Simulation summary

zirconium chromium silicide (Zr6CrSi2) (P-62m, No. 189)
functional: r2SCAN
volume per atom: 20 Å^3/atom

ZnGa2S4 (I-42m)
functional: r2SCAN
volume per atom: 21 Å^3/atom

cesium lead plutonium chloride (CsPbPuCl6) (P1, No. 1)
functional: r2SCAN+rVV10
volume per atom: 31 Å^3/atom

YTi2Sn intermetallic (Cmcm, No. 63)
functional: r2SCAN
volume per atom: 22 Å^3/atom

bismuth copper oxide (Bi2Cu3O8) (P2_1/c, No. 14)
functional: r2SCAN
volume per atom: 13 Å^3/atom

rubidium scandium neptunium sulfide (Rb2Sc2NpS6) (C2/m, No. 12)
functional: r2SCAN+rVV10
volume per atom: 27 Å^3/atom

Mo2Fe5SiB2 (P4/mbm, No. 127)
functional: r2SCAN
volume per atom: 10 Å^3/atom

Mn3Pt intermetallic (P6_3/mmc, No. 194)
functional: r2SCAN
volume per atom: 15 Å^3/atom
observed: Mn3Pt (Pm-3m): volume 14.08 Å³/atom (diffraction)

thallium indium vanadium fluoride (Tl2InVF6) (P-1, No. 2)
functional: r2SCAN+U
volume per atom: 18 Å^3/atom

CaCoPN (P4/nmm, No. 129)
functional: r2SCAN
volume per atom: 13 Å^3/atom

neodymium manganese copper phosphide (Nd2Mn3Cu9P7) (P-6, No. 174)
functional: r2SCAN
volume per atom: 15 Å^3/atom
observed: volume 14.72 Å³/atom (173 K, diffraction)

La6CoIrPt2 intermetallic (R3, No. 146)
functional: r2SCAN
volume per atom: 30 Å^3/atom

scandium nickel silicide (Sc2NiSi2) (P4/mbm, No. 127)
functional: r2SCAN
volume per atom: 16 Å^3/atom

C14H42CdN4O16 (C2, No. 5)
functional: r2SCAN+rVV10
volume per atom: 8 Å^3/atom

BaSr2Au9 (R-3m)
functional: r2SCAN
volume per atom: 22 Å^3/atom

palladium indium selenide (Pd8In2Se) (Immm, No. 71)
functional: r2SCAN
volume per atom: 16 Å^3/atom